{"formula": "Hf2SSe3", "sg": "P3m1, trigonal", "case": "+1% equibiaxial strain in (0001)", "xc": "HSE06", "calculated smallest direct gap [eV]": 2.076, "measured": "unstrained Hf2SSe3 (alloy, P-3m1): band gap = 1.35 eV (300 K, optical absorption edge)"}
{"formula": "C", "sg": "Fd-3m", "case": "+0.5% biaxial strain in the (111) plane", "xc": "HSE06@PBE", "calculated smallest direct gap [eV]": 6.852, "measured": "C (Fd-3m): smallest direct gap = 7.06 eV (extrapolated to 0 K, by spectroscopic ellipsometry, on type IIa diamond, or 7.14 eV by another analysis of the spectra)"}
{"formula": "YIn2Ga9N12", "sg": "P1, triclinic", "case": "+3% equibiaxial strain in (010)", "xc": "HSE06@PBE", "calculated smallest direct gap [eV]": 1.897}
{"formula": "Cu2InAlO4", "sg": "P-3m1, trigonal", "case": "+3.6% strain applied along the [1-100] axis", "xc": "RPBE", "calculated smallest direct gap [eV]": 1.249}
{"formula": "Al2GaBAs4", "sg": "P-42m", "case": "-1.2% biaxial strain in the (001) plane", "xc": "HSE06@PBE", "calculated smallest direct gap [eV]": 1.762}
{"formula": "SnPtSe4", "case": "sheet, -1.2% in-plane uniaxial strain perpendicular to the shortest lattice vector", "xc": "PBE", "calculated smallest direct gap [eV]": 1.258}
{"formula": "GaAl5As6", "sg": "P3m1, trigonal", "xc": "LDA", "calculated smallest direct gap [eV]": 1.343}
{"formula": "YIn4N5", "sg": "I4/m, tetragonal", "xc": "LDA", "calculated smallest direct gap [eV]": 0.731}
{"formula": "WMo3S6Se2", "sg": "Pm, monoclinic", "xc": "GFN1-xTB (tight binding)", "remark": "doubtful: it relaxed to a cell whose proportions differ from the given one's by over 8%", "calculated smallest direct gap [eV]": 1.309}
{"formula": "HfGeZr2Se8", "sg": "P-42m, tetragonal", "xc": "PBE0@PBE", "calculated smallest direct gap [eV]": 2.066}
{"formula": "Na2TaNbO6", "sg": "P4/mmm, tetragonal", "xc": "PBE", "calculated smallest direct gap [eV]": 2.114}
{"formula": "LaSc2LuO6", "sg": "R3, rhombohedral", "xc": "HSE06", "calculated smallest direct gap [eV]": 6.148}
{"formula": "M'-YTaO4", "sg": "P2/c", "case": "started as P2/c", "xc": "PBEsol", "calculated smallest direct gap [eV]": 4.379, "measured": "YTaO4 (C2/c): optical gap = 5.0 eV (single crystal, absorption edge from Tauc plots of polarized transmittance)"}
{"formula": "Hf2SnSiO8", "sg": "I-4m2, tetragonal", "case": "(110) plane strained biaxially by -4.5%, remaining dimensions unchanged", "xc": "PBEsol", "calculated smallest direct gap [eV]": 4.208}
{"formula": "SnF2Br2", "sg": "Cmmm", "case": "-1.2% biaxial strain in the (010) plane", "xc": "HSE06", "calculated smallest direct gap [eV]": 2.706}
{"formula": "Al4B4N7As", "sg": "Pmm2", "xc": "HSE06@PBE", "calculated smallest direct gap [eV]": 2.164}